MACE-MPA-0 (machine-learned potential) run on In6SbAs5 in P31m finished: B_0 = 49 GPa
DFT (PBE) run on CdZnSeTe in R3m finished: a = 4.349 Å, c-axis length = 21.61 Å
DFT (LDA) run on FeCl2 in R-3m, nanosheet, 3-layer-thick film finished: D(E) averaged from about 0.2 eV below to about 0.2 eV above E_F = 0.834 states/eV per atom, spin polarisation near the Fermi level = -100 %, maximum site-projected spin moment = 3.482 μB
DFT (PBEsol) run on Zn5S4Se (010) surface in Cm, t_film = 3.8 Å finished: average distance from each atom to its closest neighbor = 2.254 Å, film thickness (nucleus to nucleus) = 2.687 Å, shortest interatomic contact = 2.238 Å
DFT (LDA) run on Sc2AlN3 in P21/m, neutral antisite Sc on the Al sublattice (ScAl), relative to the pure elements, supercell of 24 atoms finished: defect formation enthalpy ΔH_f = -1.83 eV
PBE+D3(BJ) run on alpha-TiNBr in Pmmn, neutral H interstitial, 24-atom cell, from the pure elements finished: defect formation enthalpy ΔH_f = 0.28 eV
rSCAN run on Al3PAsSb in P3m1 (remark: doubtful: it includes the strain energy of another functional's geometry) finished: ΔH_f = -0.50 eV atom⁻¹
AM05 run on ScAlO3 in C2/m finished: CBM effective mass = 1.32 m_e
DFT (PBEsol) run on ZrTa3C4 in Pm-3m finished: a = 4.491 Å
MACE-MPA-0 (machine-learned potential) run on SnSi5C6 in P3m1, neutral Si monovacancy (VSi) (site 3 of 5), relative to the pure elements, supercell of 36 atoms finished: defect formation enthalpy ΔH_f = 5.69 eV
DFT (PBE) run on Ga3AlN4 in P3m1 finished: calculated max. energy gap near E_F = 2.622 eV, calculated energy gap between occupied and unoccupied states = 2.622 eV; vs expt.: Ga3AlN4 (alloy, P63mc): band gap = 3.95 eV (film, 106 nm, 300 K, spectroscopic ellipsometry)
AM05 run on NiAs-type MgTe (10-10) surface in P63/mmc, t_film = 11.0 Å finished: surface energy per unit area = 0.51 J m⁻²
DFT (PBEsol) run on Ti2Co4AgAl (100) surface in Cmmm, t_film = 6.0 Å finished: work function = 4.60 eV
DFT (PBE) run on PtSSe in P-3m1, sheet, 4 layers finished: E_vac − E_VBM = 4.52 eV
r2SCAN+rVV10+SOC run on Hf2SSe2Te in P3m1, neutral Hf monovacancy (VHf) (next to 3 Se and 3 Te), 24-site supercell (remark: doubtful) finished: D(E) averaged from about 0.4 eV below to about 0.4 eV above E_F = 0.176 states/eV per atom
DFT (r2SCAN) run on NiCuAl3 in P-3m1 finished: a = 4.060 Å, c-axis length = 9.790 Å